Calculated properties

| formula | symmetry | case | measured | theory | result |
|---|---|---|---|---|---|
| rhombohedral CoTiO₃ | R32, no. 155 | - | - | DFT-r2SCAN | average surface energy γ_avg of the Wulff particle 1.167 J/m^2; flatness of the Wulff polyhedron 1.06; crystal elongation from the Wulff construction 1; formation energy of a 5 nm nanoparticle -2.328 eV per atom |
| orthorhombic Ba₂SmInSe₅ | Cmc2₁, no. 36 | - | - | r²SCAN+rVV10 | shear modulus 23 GPa; Young modulus 57 GPa |
| tetragonal SrO₂ | I4/mmm, no. 139 | - | density = 4.78 g/cm³ (tetragonal, 298 K) | DFT-r2SCAN | density ρ 4.75 g/cc; energy above the lowest-energy combination of other phases 10 meV/atom; cohesive energy of the solid 4.56 eV per atom |
| orthorhombic BaY₂ZnO₅ | Pnma, no. 62 | - | - | DFT-r2SCAN | ΔH_f -3.16 eV per atom |
| tetragonal Ta₄AlGe(101) surface | I422, no. 97 | - | - | DFT-r2SCAN | E_surf 2.51 J/m^2 |
| tetragonal BaCaTe₄ | P4/nbm, no. 125 | - | - | evGW0 from r²SCAN | lowest direct quasiparticle bandgap at the evGW₀ level 2.13 eV |
| orthorhombic Cu₂GeTe₃ | Imm2, no. 44 | neutral copper vacancy | - | DFT-r2SCAN | vacancy-induced change in total magnetic moment 0.00 μ_B |
| orthorhombic HfSnO₄ | Cmmm, no. 65 | - | - | r²SCANh | ΔH_f -2.82 eV per atom |
| orthorhombic NaInS₂ | Pna2₁, no. 33 | - | - | DFT-r2SCAN | density ρ 3.11 g/cc; energy above the lowest-energy combination of other phases 37 meV/atom; cohesive energy of the solid 3.42 eV per atom |
| tetragonal Cu₂InAlTe₄ | I-4, no. 82 | mercury at the aluminum position | - | r²SCAN+rVV10, against HSE06's band edges | acceptor level above the VBM 0.15 eV; deepest defect energy level (above the VBM or below the CBM, whichever is closer) 0.15 eV |
| rhombohedral Sr₇Zr(BO₃)₆ | R-3, no. 148 | - | - | DFT-r2SCAN | B_0 44 GPa |
| tetragonal Th₂Ga | I4/mcm, no. 140 | - | - | r²SCAN+rVV10 | shear modulus 35 GPa; Young modulus 90 GPa |
| tetragonal LiAgIn₂Te₄ | I-4, no. 82 | - | - | HSE06+D3 | theoretical band gap 1.86 eV |
| orthorhombic Ba₄MgSi₂N₆ | Fddd, no. 70 | - | - | the study of doping limits (r²SCAN+rVV10, against HSE06's band edges) | n-type Fermi-level limit below E_C -0.15 eV; p-type pinning level E_pin − E_VBM 0.41 eV; max(n-type doping limit below CBM, p-type doping limit above VBM) 0.41 eV |
| triclinic K₃GeO₃(NH₂) | P-1, no. 2 | - | - | DFT-r2SCAN | cell volume per atom 14.8 Å3/atom |
| kappa-Hf₉W₄B | - | - | - | DFT-r2SCAN | γ (most stable face and termination) 1.95 J/m^2 |
| orthorhombic Al₇Ta₁₆AsO₄₈ | Fmmm, no. 69 | - | - | DFT-r2SCAN | B_0 250 GPa |
| Pd2ZrIn | Fm-3m | - | - | DFT-r2SCAN | density ρ 9.75 g/cc; energy above the lowest-energy combination of other phases -28 meV/atom; cohesive energy of the solid 4.82 eV per atom; DOS(E_F) 0.66 per eV per atom |
| cubic PbTiO₃ | Pm-3m, no. 221 | - | - | HSE06 with spin-orbit coupling where it matters, over all directions | electron band mass 0.74 m_0 |
| monoclinic TlHgSe | C2/m, no. 12 | - | - | DFT-HSE06 | theoretical lowest direct bandgap 1.20 eV; theoretical electronic band gap E_g with SOC included 0.78 eV |
| Ga2AlN3 | Cmc21 | - | Ga2AlN3 (alloy, P63mc): band gap = 4.09 eV (film, photoluminescence peak) | DD-RSH-CAM | theoretical electronic band gap from the dielectric-dependent range-separated hybrid DD-RSH-CAM 4.59 eV |
| tetragonal YPd₅Sb(001) surface | P4/mmm, no. 123 | - | - | RPBE | RPBE ΔE_ads(*H) -0.37 eV; RPBE ΔE_ads(*S) -1.271 eV; DFT-RPBE ΔΔE_ads(H − S) 0.90 eV |
| PbSnS2 | P21/m | - | - | DFT-HSE06 | theoretical lowest direct bandgap 1.54 eV |
| monoclinic Ag₂GeS₃ | Cc, no. 9 | - | Ag2GeS3 (Cmc21): smallest direct gap = 2.13 eV (powder, UV-vis diffuse reflectance), optical gap = 2.04 eV (extrapolated as for an indirect gap, at an unstated temperature, by diffuse reflectance, on a polycrystalline sample) | DFT-HSE06 | theoretical lowest direct bandgap 2.17 eV; theoretical electronic band gap E_g with SOC included 2.04 eV |
| hexagonal Nb₅Si₃B | P6₃/mcm, no. 193 | - | - | DFT-r2SCAN | crystal elongation from the Wulff construction 1; flatness of the Wulff polyhedron 1.02; dominant facet family's share of the equilibrium crystal shape (ECS) area 29.2 %; average surface energy γ_avg of the Wulff particle 2.44 J/m^2; formation energy of a 5 nm nanoparticle -0.473 eV per atom; particle sphericity from the Wulff construction 0.97 |
| FeV15Si8O56 | R3 | - | - | DFT-r2SCAN | theoretical band gap 0.78 eV |
| tetragonal MgFeCrO₄ | P4₁22, no. 91 | - | - | r²SCANh | magnetization M 0.29 μ_B/atom |
| hcp Y | P6₃/mmc, no. 194 | - | density = 4.47 g/cm³, cohesive energy = 101 kcal/mol (298 K) | DFT-r2SCAN | density ρ 4.38 g/cc; cohesive energy of the solid 4.12 eV per atom; DOS(E_F) 0.857 per eV per atom |
| rhombohedral HgGaSbTe | R3m, no. 160 | - | - | DFT-HSE06 | theoretical lowest direct bandgap 0.22 eV; theoretical electronic band gap E_g with SOC included 0.00 eV |
| tetragonal Hg₂Cd₂ZnTe₅ | I-4m2, no. 119 | sulfur in an interstitial position | - | r²SCAN+rVV10 | binding energy of a single interstitial S atom -0.77 eV; relaxation volume of one S interstitial 15.7 Å³; change in total cell magnetisation on addition of one sulfur atom 0.00 μ_B |
| monoclinic CaPd₃Sb₂ | C2/m, no. 12 | - | - | DFT-r2SCAN | B_0 96 GPa |
| Zn4SeS3 | P-43m | (110) surface, against: ZnSe | - | band alignment in G0W0 (on r²SCAN's bands) | ionization energy (G0W0) 7.19 eV; electron affinity χ at the G_0W_0 level 3.80 eV; ΔE_c relative to ZnSe (G0W0) 0.24 eV; G0W0 valence band offset (hole barrier) from ZnSe 0.33 eV; limiting band-offset barrier for carriers from ZnSe (G₀W₀) 0.24 eV |